Computed values

compound & space group & case & method & remark & result & lab value \\
\hline
HfSSe & P3m1 & - & LDA & - & computed band gap Eg 0.41 eV & - \\
gahnite (zinc aluminate) & - & - & PBEsol & - & V/N 9.5 Å^3/atom & volume 9.46 Å³/atom (diffraction) \\
TiSi2C3 & P3m1 & - & rev-vdW-DF2 & - & volumetric mass density 3.560 g cm⁻³; nearest-neighbor distance averaged over all atoms 1.853 Å; lattice constant a 2.836 Å; c lattice constant 9.382 Å; average distance from the Ti site to the atoms in its nearest-neighbour shell 2.129 Å & - \\
bismuth triselenide & - & free-standing 2D crystal, in-plane εxx = εyy = +3% & PBE & without LO-TO splitting & maximum zone-center phonon frequency (no LO-TO splitting) 162 cm^-1 & - \\